{"formula": "L21 Cu₂InLa", "case": "[111] axis strained by -4.5%, remaining dimensions unchanged", "xc": "DFT-PBEsol", "lowest optical phonon at the zone centre (negative if imaginary) [cm⁻¹]": 89.17}
{"formula": "MnFePtNi9", "sg": "Amm2", "xc": "SevenNet-0 (machine-learned potential)", "lowest optical phonon at the zone centre (negative if imaginary) [cm⁻¹]": 66.28}
{"formula": "double perovskite Ba₂MoNiO₆", "xc": "DFT-PBE", "remark": "not the ground state", "lowest optical phonon at the zone centre (negative if imaginary) [cm⁻¹]": 114.5}
{"formula": "ZnTe", "sg": "P6422", "case": "+2.25% biaxial strain in the (0001) plane", "xc": "MACE-MPA-0 (machine-learned potential)", "lowest optical phonon at the zone centre (negative if imaginary) [cm⁻¹]": 43.93}
{"formula": "tetragonal Hg₅S₄Se", "sg": "I4̄m2, No. 119", "xc": "PET-MAD-S 1.6 (machine-learned potential)", "lowest optical phonon at the zone centre (negative if imaginary) [cm⁻¹]": 18.81}
{"formula": "CaMgAsI", "sg": "Pmm2", "case": "+2% biaxial strain in the (001) plane", "xc": "PET-OMat-S+D3(BJ) (machine-learned potential)", "lowest optical phonon at the zone centre (negative if imaginary) [cm⁻¹]": 39.03}
{"formula": "rhombohedral GeNi₃RuSi₃", "sg": "R3, No. 146", "xc": "MACE-MPA-0 (machine-learned potential)", "lowest optical phonon at the zone centre (negative if imaginary) [cm⁻¹]": 111.7}
{"formula": "B1 LaP", "case": "+2.4% biaxial strain parallel to (001)", "xc": "DFT-PBEsol", "lowest optical phonon at the zone centre (negative if imaginary) [cm⁻¹]": 128.2}
{"formula": "rhombohedral CdGaInO₄", "sg": "R3m, No. 160", "case": "cell parameters taken from InGaZnO₄", "xc": "DFT-PBEsol", "lowest optical phonon at the zone centre (negative if imaginary) [cm⁻¹]": 49.44}
{"formula": "cubic Si₂Ti", "sg": "Fm3̄m, No. 225", "xc": "DFT-r2SCAN", "lowest optical phonon at the zone centre (negative if imaginary) [cm⁻¹]": 223.6}
{"formula": "cubic HgTe", "sg": "F4̄3m, No. 216", "case": "-1.6% strain applied along the [110] axis", "xc": "MACE-MPA-0 (machine-learned potential)", "lowest optical phonon at the zone centre (negative if imaginary) [cm⁻¹]": 95.63}
{"formula": "O3-NaRhO2", "sg": "R-3m", "case": "-0.75% biaxial strain in the (0001) plane", "xc": "DFT-PBEsol", "lowest optical phonon at the zone centre (negative if imaginary) [cm⁻¹]": 176.9, "mean electronic relative permittivity": 6.668, "long-wavelength refractive index (mean over directions)": 2.582}
{"formula": "In2BPAs2", "sg": "I-4m2", "xc": "DFT-PBE", "lowest optical phonon at the zone centre (negative if imaginary) [cm⁻¹]": 42.93}
{"formula": "trigonal Cd₄S₃Se", "sg": "P3m1, No. 156", "case": "-1.5% biaxial strain in (0001), no Poisson relaxation", "xc": "DFT-PBE", "lowest optical phonon at the zone centre (negative if imaginary) [cm⁻¹]": 30.57}
{"formula": "beta-TaNO", "sg": "P21/c", "case": "-2.4% uniaxial strain along [001]", "xc": "DFT-PBE", "lowest optical phonon at the zone centre (negative if imaginary) [cm⁻¹]": 124.9}
{"formula": "tetragonal AsIn₄P₃", "sg": "P4̄m2, No. 115", "xc": "DFT-PBE", "lowest optical phonon at the zone centre (negative if imaginary) [cm⁻¹]": 51.61}
{"formula": "orthorhombic AlAsPTl", "sg": "Pmm2, No. 25", "xc": "DFT-PBE", "lowest optical phonon at the zone centre (negative if imaginary) [cm⁻¹]": 60.71}
{"formula": "tetragonal HfSiTe", "sg": "P4/nmm, No. 129", "xc": "vdW-DF-cx", "lowest optical phonon at the zone centre (negative if imaginary) [cm⁻¹]": 70.25}
{"formula": "TiTaSiGe", "sg": "Pmm2", "xc": "PET-OMat-S (machine-learned potential)", "lowest optical phonon at the zone centre (negative if imaginary) [cm⁻¹]": 71.84}
{"formula": "MgSiO3", "sg": "R3c", "xc": "DFT-PBE", "lowest optical phonon at the zone centre (negative if imaginary) [cm⁻¹]": 270.9, "mean electronic relative permittivity": 3.365, "long-wavelength refractive index (mean over directions)": 1.835, "birefringence (extraordinary less ordinary index)": 0.011, "expt.": "MgSiO3 (enstatite (orthorhombic), Pbca): size of the birefringence = 0.009; MgSiO3 (Pbca): electronic permittivity = 2.66 (along c, 60 K, polarised infrared reflectance); MgSiO3 (clinoenstatite, P21/c): refractive index = 1.66 (at 589 nm)"}
{"formula": "hexagonal CSi", "sg": "P6₃/mmc, No. 194", "case": "-2% strain applied along the [112̄0] axis", "xc": "CHGNet 0.3.0 (machine-learned potential)", "lowest optical phonon at the zone centre (negative if imaginary) [cm⁻¹]": 306.3}
{"formula": "trigonal F₁₂GaNbRb₄", "sg": "P3̄m1, No. 164", "xc": "PET-MAD-S 1.6 (machine-learned potential)", "lowest optical phonon at the zone centre (negative if imaginary) [cm⁻¹]": 46.31}
{"formula": "Hg4Se3S", "sg": "P-43m", "xc": "Stillinger-Weber (force field)", "lowest optical phonon at the zone centre (negative if imaginary) [cm⁻¹]": 64.20}
{"formula": "KCuH3", "sg": "I4/mcm", "xc": "DFT-r2SCAN", "remark": "doubtful: the cell's symmetry or starting geometry may have kept it from a lower structure", "lowest optical phonon at the zone centre (negative if imaginary) [cm⁻¹]": -326.8}